Calculated properties

Y2Sc3InN6 [C2/m] by PBE -> heat of formation -1.41 eV atom⁻¹
Hf2Zr2Ti3N7 [R3m] by PBEsol (remark: doubtful: it includes the strain energy of another functional's geometry) -> heat of formation -2.13 eV atom⁻¹
Al1 Fe6 Sb1 Zr4 [P-3m1], spins ferromagnetic by PBEsol -> heat of formation -0.43 eV atom⁻¹
Ca2 O6 Sn1 Zr1 [Fm-3m] by LDA -> heat of formation -3.00 eV atom⁻¹
Al3 As2 Sb1 [Pm] by MACE-MPA-0+D3(BJ) (machine-learned potential) -> heat of formation -0.29 eV atom⁻¹
Fe1 Pt1 [Pm-3m] by r2SCAN (remark: not the ground state) -> heat of formation -0.18 eV atom⁻¹ [expt.: Fe1 Pt1 (P4/mmm): formation enthalpy = -46 kJ/mol (high-temperature direct synthesis calorimetry)]
rock-salt LaS by PBE -> heat of formation -2.17 eV atom⁻¹ [expt.: formation enthalpy = -472.4 kJ/mol, or -2.448 eV/atom (cubic, 298 K)]
InGaAl2N4 [Pmm2] by LDA (remark: doubtful: it includes the strain energy of another functional's geometry) -> heat of formation -0.83 eV atom⁻¹
K3 Nb2 O9 Ta1 [P4mm] by SevenNet-0 (machine-learned potential) -> heat of formation -2.55 eV atom⁻¹
ordered Sn0.5625Si0.4375 [Cm] by PBEsol -> heat of formation 0.14 eV atom⁻¹
Ir2 Ni1 Pt1 Si4 [Pm] by PBE (remark: doubtful: it includes the strain energy of another functional's geometry) -> heat of formation -0.63 eV atom⁻¹
NbZrWN3 [I4mm] by MACE-MPA-0 (machine-learned potential) -> heat of formation -0.95 eV atom⁻¹